Zr2NiSi2 in Immm / PET-OMat-S (machine-learned potential) / average volume per atom 16.1 Å^3/atom
CuGeP2 in I-42d / r2SCAN / average volume per atom 18.6 Å^3/atom
Co7Ni2 in P-31m / MEAM (force field) / average volume per atom 11.0 Å^3/atom
LuAP in R3m / PBEsol / average volume per atom 10.0 Å^3/atom
AuGeSb in F-43m, +1% uniaxial strain along [110] / r2SCAN / average volume per atom 23.4 Å^3/atom
tristrontium dibismuthide in R-3 / PET-MAD-S 1.6 (machine-learned potential) / average volume per atom 40.6 Å^3/atom
copper(I) dicyanamide in Pnma, +1% biaxial strain in the (001) plane / r2SCAN / average volume per atom 13.7 Å^3/atom
Ta2Nb9 in C2/m, +4.5% uniaxial strain along [001] / PET-OMAD-S (machine-learned potential) / average volume per atom 17.7 Å^3/atom
GeO2 in Fm-3m / LDA / average volume per atom 9.0 Å^3/atom [lab value: GeO2 (P42/mnm): volume = 9.21 Å³/atom (diffraction)]
Pr2Zr2O5S2 in I4/mmm, at 10 GPa / PBEsol / average volume per atom 15.9 Å^3/atom
Mg2Zn3S2Se3 in Imm2, +2% biaxial strain in the (010) plane / HSE06 / average volume per atom 23.6 Å^3/atom
MgCd2Zn3Te6 in Cm, -0.75% biaxial strain in the (010) plane / PET-OMat-S (machine-learned potential) / average volume per atom 32.3 Å^3/atom
Co3CuPtNi3 in Fmmm / MACE-MPA-0 (machine-learned potential) / average volume per atom 11.8 Å^3/atom
IrSn in R-3m / r2SCAN / average volume per atom 17.9 Å^3/atom [lab value: IrSn (P63/mmc): volume = 19.05 Å³/atom (diffraction)]
Cd2SnGeAs4 in Aem2 / PET-OMat-S (machine-learned potential) / average volume per atom 28.2 Å^3/atom
La2NiPdZn in Imm2 / HSE12s / average volume per atom 22.1 Å^3/atom